Formula  Space group  System  measured  Theory  Result
Ba4PdIn3  Pmm2  (001) surface  -  r2SCAN meta-GGA  r2SCAN molecular adsorption energy of H2S -0.64 eV
Ti7Ta8PtC16  P-1  (013) surface  -  r2SCAN meta-GGA  work function Φ 3.91 eV
Ir2SiZn(001) surface  No. 123  -  -  r2SCAN meta-GGA  work function Φ 4.09 eV
AlCeCu2Ni2(110) surface  No. 65  slab: large  -  r2SCAN meta-GGA  ΔE_S* (r2SCAN) -3.06 eV
VNiGa  P63/mmc  -  -  r2SCAN meta-GGA  bulk modulus 157 GPa
AlFO4Sr3  No. 140  -  -  r2SCAN meta-GGA  bulk modulus 100 GPa
LaO10Sr3V3  No. 123  -  -  r2SCAN meta-GGA  mean atomic volume 12.2 Å3/atom
VHSe2  R3m  -  -  r²SCAN+rVV10  sliding energy barrier 1.33 meV/Å^2; interlayer sliding barrier (at the harder gap if there are two) 1.33 meV/Å^2
C54CaTi26Zr27  No. 2  -  -  r2SCAN meta-GGA  mass per unit volume 5.77 g/cm3; energy relative to the most stable decomposition products 96 meV/atom; E_coh 7.26 eV/atom; density of states at the Fermi level 0.14 per eV per atom
Co5Fe3  No. 65  -  -  r2SCAN meta-GGA  net magnetization 2.28 μB/atom
niobium phosphide  No. 109  -  -  r²SCAN+rVV10  net magnetization 0.00 μB/atom
trinickel boride  No. 62  -  volume = 9.48 Å³/atom (293 K, diffraction)  r2SCAN meta-GGA  mean atomic volume 9.2 Å3/atom
Sb2TeS6  C2/m  -  -  r²SCAN+D4  bulk modulus 34 GPa
BeRu3V2(10-11) surface  No. 164  -  -  r2SCAN meta-GGA  work function Φ 4.59 eV
AuCa2Ga7(111) surface  No. 99  -  -  r2SCAN meta-GGA  E_surf 0.84 J/m2
AlHfZn  No. 74  -  -  r2SCAN meta-GGA  current spin polarisation (positive for majority spin) 0.00 %; smallest unscreened plasma frequency for any polarisation direction 2.97 eV; maximum directional plasma frequency ω_p,max 3.33 eV; ρ × λ 18.8 10⁻¹⁶ Ω m²; best-axis ρλ product 16.9 10⁻¹⁶ Ω m²; resistivity × electron MFP, worst axis 21.7 10⁻¹⁶ Ω m²
CeGeSi  No. 109  -  -  r2SCAN meta-GGA  mass per unit volume 6.13 g/cm3; energy relative to the most stable decomposition products 49 meV/atom; E_coh 4.81 eV/atom; density of states at the Fermi level 0.73 per eV per atom
Al4HfV2  No. 139  -  -  r2SCAN meta-GGA  rms electron velocity at the Fermi level 3.16 10⁵ m/s; plasma frequency along the a axis 2.16 eV; b-axis plasma frequency 2.16 eV; plasma energy along the c direction 1.42 eV
Cu3Ti-type Cu3Sn  -  Br_i  -  r2SCAN meta-GGA  volume occupied by a single inserted Br atom 45.8 Å3; change in total magnetization of the cell upon insertion of one Br atom 0.00 μ_B
Rh3Te2  No. 63  -  volume = 17.70 Å³/atom (diffraction)  r²SCAN+rVV10  mean atomic volume 17.8 Å3/atom
AgSe3SrY  No. 63  -  -  r2SCAN meta-GGA  mean atomic volume 25.8 Å3/atom
AlCOSc  No. 166  -  -  r2SCAN meta-GGA  r2SCAN electronic dielectric constant 7.83
IrO12Sc6  No. 148  -  -  r²SCAN+rVV10  maximum atomic magnetic moment μ_max 1.18 μ_B; μ_0M_s 0.00 T; energetic preference for ferromagnetism over the lowest-lying alternative ordering -5 meV per magnetic atom
La4Se3Zn  No. 139  -  -  r²SCAN+rVV10  mass per unit volume 6.22 g/cm3; energy relative to the most stable decomposition products 14 meV/atom; E_coh 5.11 eV/atom; density of states at the Fermi level 0.46 per eV per atom
La2N3Ta  No. 15  -  -  r2SCAN meta-GGA  bulk modulus 142 GPa
B2CaO6Sn  No. 148  -  -  r2SCAN meta-GGA  position of the hole polaron level relative to the valence band edge 2.01 eV; energy gain upon hole self-trapping 0.747 eV
Hf2Pd3Zn  P-3m1  -  -  r2SCAN meta-GGA  ΔE_f -0.65 eV/atom
Ga3PdSr  No. 63  -  -  GGA-PBEsol  mean atomic volume 19.7 Å3/atom
BaMnGaF7  C2/c  -  -  r2SCAN meta-GGA  maximum atomic magnetic moment μ_max 4.20 μ_B; μ_0M_s 0.00 T; energetic preference for ferromagnetism over the lowest-lying alternative ordering -11 meV per magnetic atom
Al3NiOs2  No. 65  reactions: hydrogen, pH: 0  -  RPBE  U_L(HER) from RPBE -0.38 V; free energy of adsorption of H with the RPBE functional -0.38 eV
Mo3Te3Tl  No. 176  -  -  r²SCAN+rVV10  net magnetization 0.00 μB/atom
BiNiSe  P213  -  -  r2SCAN meta-GGA  bulk modulus 89 GPa